When ZrIr4AuAl2 in P4/mmm is calculated with DFT (r2SCAN), the heat of formation is -0.82 eV per atom.

When the (11-20) facet of PbAuCa in P-6m2 is calculated with DFT (r2SCAN), the surface energy σ is 0.79 J/m².

When the H–Si4Ge2–H slab (ε = +0.5%, n_e = 4×10¹² cm⁻²) is calculated with DFT (r2SCAN), the Stark shift of the band gap is -227 meV.

When Al2Ba in P4/nmm is calculated with DFT (r2SCAN), the heat of formation is -0.29 eV per atom.

When the (101) facet of NiNdGe in Pnma (spin-unpolarized) is calculated with DFT (r2SCAN), the surface energy σ is 0.87 J/m².

We ran VASP (PBEsol) on MoS2 (Nb doping 10^20.68/cm³, Re doping 10^19.8/cm³, growth temp. 900°C, anion share 0.75) and found that its log10 of the free hole concentration p in cm⁻³ is 20.62, its decimal logarithm of the solubility in atoms per cubic centimetre is 20.85 and its supersaturation expressed as a chemical potential difference is -0.133 eV.

When HgZr in P4/mmm is calculated with r2SCAN+rVV10, the heat of formation is -0.28 eV per atom.

When the H3C–Si(NH)–Si–Cl surface dimer at +1.5% strain is calculated with Quantum ESPRESSO (PBE, equivalent core), the Si 2p chemical shift for the left atom is 0.41 eV and the Si 2p binding energy shift of the right atom is 0.58 eV.

When Ru3Pt on Ir(111) at 100 °C and 1000 Pa is calculated with VASP (RPBE), the lowest exchange energy E_ex with the second layer is -0.39 eV, the O + H reaction barrier is 1.46 eV, the E_act for OH + H is 1.13 eV and the decimal logarithm of the time required for cleaning, in s is 5.13.

When the (010) surface of YNiGa2 in Cmcm is calculated with PET-MAD, the E_TS for NH3 dissociation (relaxed and evaluated with an ML potential) is -0.15 eV, the adsorption energy of intact NH3 from a machine-learned potential, with geometries optimized by the same potential is -1.07 eV and the NH3 dissociation final-state energy E_FS (adjacent fragments, ML potential energies and geometries) is -1.31 eV.

When ZnO grown in a hydrogen ambient (10^0 bar, 1000 °C, anion share 1) with Na at a doping level of 10^15.3 cm⁻³ and given a post-growth anneal at 900 °C is calculated with our DFT code (r2SCAN) (remark: hydrogen from H2 or its compound with the anion, whichever gives it the lower chemical potential), the E_F at 300 K is 0.265 eV, the acceptor level above the valence band maximum is 0.234 eV, the decimal logarithm of the solubility in atoms per cubic centimetre is 20.62 and the supersaturation expressed as a chemical potential difference is -1.89 eV.

We ran r2SCAN+rVV10 on CsTiPt5Pb2 in P4/mmm and found that its mean atomic volume is 22.5 Å^3/atom.

We ran DFT (r2SCAN) on Al4Th in Imma and found that its magnetic moment per atom is 0.00 μ_B/atom.

We ran DFT (r2SCAN) on the (2-1-12) facet of Au8Mg in P-31m and found that its surface energy σ is 0.95 J/m².

We ran DFT (r2SCAN) on OsLuGe in P-62m and found that its crystallographic density D_x is 14.05 g cm⁻³, its ΔE vs. competing phases is -9 meV/atom, its cohesive energy of the solid is 6.07 eV per atom and its total density of states (TDOS) at E_F is 0.25 per eV per atom.

We ran r2SCAN+rVV10 on the (001) surface of KRh2P2 in I4/mmm and found that its surface energy σ is 0.53 J/m².

When Ca4BaTe5 in P6_3/mmc is calculated with r2SCAN+rVV10, the heat of formation is -1.94 eV per atom.

We ran DFT (r2SCAN) on Ca2BaKSb2F in P4/nmm and found that its heat of formation is -1.74 eV per atom.

When TlRh2P2 in I4/mmm is calculated with r2SCAN+rVV10, the crystallographic density D_x is 8.03 g cm⁻³, the cohesive energy of the solid is 4.74 eV per atom and the total density of states (TDOS) at E_F is 0.307 per eV per atom.

We ran DFT (r2SCAN) on InScRa2O5 in Ima2 and found that its heat of formation is -2.76 eV per atom.

In the lab, ScAuSi (P-6m2) shows a volume of 17.42 Å³/atom (diffraction). When ScAuSi in P-6m2 is calculated with DFT-PBE, the mean atomic volume is 17.9 Å^3/atom.

We ran r2SCAN+rVV10 on SnIn2Na2O6 in C2/m and found that its mean atomic volume is 13.2 Å^3/atom.

We ran hybrid DFT (HSE06) on Ba11Te3Se6F4 in R-3m and found that its calculated band gap is 2.14 eV.

When thorium titanate (ThTi2O6) in C2/m is calculated with r2SCAN+rVV10, averaged at 300 K, the avg. m_h* is 1.45 m0.

We ran r2SCAN+rVV10 on Sn2Cs2O3 in Pmmn and found that its magnetic moment per atom is 0.00 μ_B/atom.

When 4H-SiC, doped with 10^20.68 cm⁻³ Al, grown at 1475 °C with anion share 1 and 10^0 bar of hydrogen is calculated with our DFT code (r2SCAN) (remark: hydrogen from H2 or its compound with the anion, whichever gives it the lower chemical potential), the log10 of the free hole concentration p in cm⁻³ is 20.68, the common logarithm of the compensating charge per cubic centimetre is 17.45, the decimal logarithm of the solubility in atoms per cubic centimetre is 19.89 and the supersaturation expressed as a chemical potential difference is 0.617 eV.

When LaSO4Br in R3m is calculated with r2SCAN+D3, the heat of formation is -2.23 eV per atom.

We ran VASP (PBEsol with hybrid band edges) on SnS, doped with 10^19.6 cm⁻³ Li, grown at 450 °C with anion share 1 and found that its log10 of the free hole concentration p in cm⁻³ is 19.61, its common logarithm of the compensating charge per cubic centimetre is 14.81, its decimal logarithm of the solubility in atoms per cubic centimetre is 19.88 and its supersaturation expressed as a chemical potential difference is -0.0903 eV.

We ran DFT (r2SCAN) on the (110) facet of Heusler SnTaCo2 and found that its surface energy σ is 1.63 J/m².

When ZnCdGeO4 in I2_12_12_1 is calculated with DFT (r2SCAN), the heat of formation is -1.62 eV per atom.

When BiICl2 in C2/m is calculated with vdW-DF3-opt2, the ΔE vs. competing phases is 10 meV/atom.

When TcCuO4 in I-4 is calculated with r2SCAN+rVV10, the heat of formation is -1.24 eV per atom.